Calculated properties

| formula | symmetry | case | functional | remark | result | experimental value |
|---|---|---|---|---|---|---|
| AuFe<sub>4</sub>Ta | F-43m | - | MACE-MPA-0 (machine-learned potential) | - | wavenumber of the lowest-lying optical phonon at the Brillouin zone centre (negative if imaginary) 98.61 cm-1 | - |
| PbCoRh<sub>2</sub> | I4/mmm | applied [001]–[100] shear of +4.5% | optB86b-vdW | - | net spin moment 0.5 μB/atom | - |
| monoclinic TbHO<sub>2</sub> | - | - | HSE | - | computed bandgap 4.5 eV | - |
| Ba2Ir2Al7Sn | P2/m | - | HSE | - | volume 22 Å³ per atom | - |
| SnHg<sub>2</sub>SiP<sub>4</sub> | I-4 | - | GGA-PBEsol | - | bulk modulus B<sub>0</sub> 74 GPa | - |
| NpP | Pm-3m | - | HSE | - | average DOS within approximately ±0.2 eV of the Fermi level 0.668 states/eV per atom; degree of spin polarisation around E<sub>F</sub> 90.28 %; max. atomic spin moment m<sub>s</sub> 3.729 Bohr magnetons | NpP (Fm-3m): ordered moment 2.2 μB (for Np) |
| cubic perovskite CaCsH<sub>3</sub> | - | - | PBEsol+SOC | - | orientationally averaged effective hole mass (harmonic average) 0.814 m_e | - |
| RbKHgSb | P63mc | - | LAK | doubtful: it includes the strain energy of another functional's geometry | energy per atom referenced to the P-6m2 structure -1.09 meV/atom | - |
| Pt<sub>2</sub>Pd<sub>3</sub>Fe<sub>3</sub> | Pmmm | - | EAM (force field) | - | wavenumber of the lowest-lying optical phonon at the Brillouin zone centre (negative if imaginary) 85.82 cm-1 | - |
| CuYSTe | P2<sub>1</sub>/c | applied [010]–[100] shear of +1.5% | PET-OMat-S (machine-learned potential) | - | E<sub>strain</sub> 0.434 meV/atom; σ<sub>shear</sub> 0.442 GPa | - |
| Cs2NbO3F | I4mm | - | vdW-DF2 | - | wavenumber of the lowest-lying optical phonon at the Brillouin zone centre (negative if imaginary) -190.6 cm-1 | - |
| CaB<sub>2</sub>S<sub>4</sub> | Cccm | - | HSE | - | computed bandgap 3.3 eV | - |